First-principles data

At the GLLB-SC level, WMoTe4 (space group P-6m2) (-2.25% biaxial strain in the (0001) plane) shows a m$_e$* of 0.41 m0.
At the GGA-PBE level, ordered W$_{0.25}$Mo$_{0.75}$S$_2$ (space group Pmm2) shows a calculated lowest direct band-gap energy E$_{dir}$ of 1.547 eV.
According to GGA-PBEsol, Ga$_6$AlP$_3$As$_4$ (space group R3m) (-1% isotropic strain within the (0001) plane) has a m$_e$* of 0.10 m0.
According to HSE06@PBE, a two-dimensional structure of ordered Sn$_{0.5}$Ge$_{0.5}$Te has a calculated lowest direct band-gap energy E$_{dir}$ of 1.132 eV.
At the SevenNet-l3i5 (machine-learned potential) level, Pt$_2$Au (space group P-3m1) (in the unit cell of Pt$_2$Pd) (remark: without LO-TO splitting) shows a highest optical phonon frequency at Γ of 156 cm⁻¹.
According to GGA-PBE, a two-dimensional structure of Mg$_2$SnBr$_6$ (in-plane ε$_{xx}$ = ε$_{yy}$ = +1.6%) has a calculated band gap E$_g$ of 2.93 eV.
At the r²SCAN level, ordered W$_{0.5}$Mo$_{0.5}$O$_3$ (space group P42$_1$2) (remark: doubtful: it includes the strain energy of another functional's geometry) shows a formation energy per atom of -2.18 eV/atom.
According to GGA-PBEsol, Sr$_2$HfTiO$_6$ (space group Amm2) has an average volume per atom of 12.9 Å³ per atom.
At the GGA-PBE level, RuCoNiSi$_6$ (space group Imm2) (+1% isotropic strain within the (001) plane) shows a D(E) averaged from about 0.2 eV below to about 0.2 eV above E$_F$ of 0.393 states/eV per atom, a strain energy E$_s$ of 2.012 meV per atom and an average in-plane stress (tensile positive) of 2.160 GPa.
According to GGA-PBE, B2 TiCu (initialized in the P4/mmm phase) has a formation energy per atom of -0.04 eV/atom. In the lab, TiCu (P4/nmm) shows a formation enthalpy of -0.115 eV/atom (powder, calorimetry).
At the HSE level, InGaAlP$_3$ (space group P3m1) (in the unit cell of InGaAlAs$_3$) shows a calculated lowest direct band-gap energy E$_{dir}$ of 1.433 eV.
According to GGA-PBEsol, ordered In$_{0.5}$Al$_{0.5}$Sb (space group P-4m2) (+1% isotropic strain within the (001) plane) has an a of 4.526 Å, a c-axis length of 6.254 Å, a density ρ of 4.994 g/cm3, an average nearest-neighbor distance ⟨d$_{NN}$⟩ of 2.722 Å, a shortest Al–neighbor distance in the first coordination shell of 2.693 Å and a maximum first-shell Al–neighbour separation r$_{max}$ of 2.693 Å.